DFT results

Mn2Pt3Ni3 (P4mm) by MACE-MPA-0 (machine-learned potential) -> V/N 13.5 A^3/atom
VNbN (P3m1) by PET-OMat-S (machine-learned potential) -> V/N 12.3 A^3/atom
HfSiO4 (Cmmm) by DFT (PBE) -> V/N 10.3 A^3/atom; vs expt.: HfSiO4 (I41/amd): volume 10.73 Å³/atom (diffraction)
auricupride (AuCu3) by DFT (PBEsol) -> V/N 12.8 A^3/atom; vs expt.: volume 13.08 Å³/atom (diffraction)
W2MoCrN4 (P-3m1), -0.75% uniaxial strain along [11-20] by DFT (PBEsol) (remark: doubtful) -> V/N 9.4 A^3/atom
ordered CdS0.5Te0.5 (P3m1) by PET-OMAD-S (machine-learned potential) -> V/N 29.3 A^3/atom
TiO2 (P3_221), -1.2% biaxial strain in the (11-20) plane by GFN1-xTB (tight binding) -> V/N 16.8 A^3/atom; vs expt.: unstrained TiO2 (P42/mnm): volume 10.39 Å³/atom (300 K, diffraction)
InCrO3 (Pna2_1), no spin by DFT (PBE) -> V/N 10.5 A^3/atom
ThAu2 (P6/mmm), at 3 GPa by AM05 -> V/N 21.3 A^3/atom; vs expt.: ThAu2 (P6/mmm) at ambient pressure: volume 22.06 Å³/atom (diffraction)
SnGe2SiO8 (P3), at 15 GPa by MACE-MPA-0 (machine-learned potential) -> V/N 15.2 A^3/atom
PtAgCu2 (R-3m), -0.8% uniaxial strain along [0001] by EAM (force field) -> V/N 13.8 A^3/atom
Ir by DFT (PBEsol) -> V/N 14.1 A^3/atom; vs expt.: volume 14.15 Å³/atom (diffraction)
Sr2GaMnO5F (Pmmm) by MACE-MPA-0 (machine-learned potential) (remark: not the ground state) -> V/N 12.0 A^3/atom
Ca2Zn3O5 (Immm) by DFT (PBE) -> V/N 12.4 A^3/atom
CsTlH2 (R-3m) by PET-OMat-S (machine-learned potential) (remark: doubtful: it relaxed to a cell whose proportions differ from the given one's by over 8%) -> V/N 25.2 A^3/atom
Cs2AgSbBr6 (I4/mmm) by PET-MAD-S 1.6 (machine-learned potential) -> V/N 35.3 A^3/atom
LiMn2N2F2 (Cm), -0.5% biaxial strain in the (001) plane by DFT (PBE) (remark: not the ground state) -> V/N 11.6 A^3/atom
ordered Ga0.5Al0.5N (P3m1), +2% biaxial strain in the (11-20) plane by DFT (PBEsol) -> V/N 11.2 A^3/atom
Ca2Zn5O7 (R3m) by DFT (PBE) -> V/N 13.9 A^3/atom
CuZnBiS4 (I-4), at 0.5 GPa by DFT (PBE) -> V/N 23.0 A^3/atom
ordered GaTe0.5Se0.5 (P6_3mc) by r2SCAN+D3(BJ) -> V/N 27.4 A^3/atom
Y6ZnInC2 (P4/mmm) by MACE-MPA-0 (machine-learned potential) -> V/N 23.4 A^3/atom
IrCo2Al (Immm), -1.5% uniaxial strain along [100] by DFT (PBEsol) -> V/N 12.0 A^3/atom
wurtzite InSb (P6_3mc) by PET-OMAD-S+D3(BJ) (machine-learned potential) -> V/N 33.3 A^3/atom; vs expt.: InSb (F-43m): volume 33.85 Å³/atom (diffraction)
anatase-type ZrO2, -1.5% uniaxial strain along [001] by PET-OMat-S+D3(BJ) (machine-learned potential) -> V/N 14.3 A^3/atom; vs expt.: unstrained ZrO2 (P21/c): volume 11.73 Å³/atom (298 K, diffraction)
In2Ge2O7 (Fd-3m) by PET-OMat-S (machine-learned potential) -> V/N 11.0 A^3/atom; vs expt.: In2Ge2O7 (C2/m): volume 12.73 Å³/atom (300 K, diffraction)
AuTe2I (Pmma), +0.5% uniaxial strain along [001] by DFT (PBE) -> V/N 32.4 A^3/atom; vs expt.: unstrained AuTe2I (Pmma): volume 30.24 Å³/atom (diffraction)
rhodochrosite (MnCO3) (R-3c), -0.5% uniaxial strain along [11-20] by DFT (PBEsol) -> V/N 10.0 A^3/atom; vs expt.: unstrained MnCO3 (R-3c): volume 10.32 Å³/atom (diffraction)
ordered Hf1.5Zr1.5N2 (Cm), -1% uniaxial strain along [001] by DFT (PBEsol) -> V/N 13.8 A^3/atom
wolframite-type ScTaO4 (P2/c), -1.5% biaxial strain in the (001) plane by DFT (PBEsol) -> V/N 11.3 A^3/atom
Pt3Fe (P4/mmm), -0.8% uniaxial strain along [100] by PET-OMat-S (machine-learned potential) -> V/N 14.9 A^3/atom; vs expt.: unstrained Pt3Fe (Pm-3m): volume 14.42 Å³/atom (diffraction)
AlB2-type HfB2 (P6/mmm), at 12 GPa by PET-OMAD-S (machine-learned potential) -> V/N 9.3 A^3/atom; vs expt.: HfB2 (P6/mmm) at ambient pressure: volume 9.90 Å³/atom (diffraction)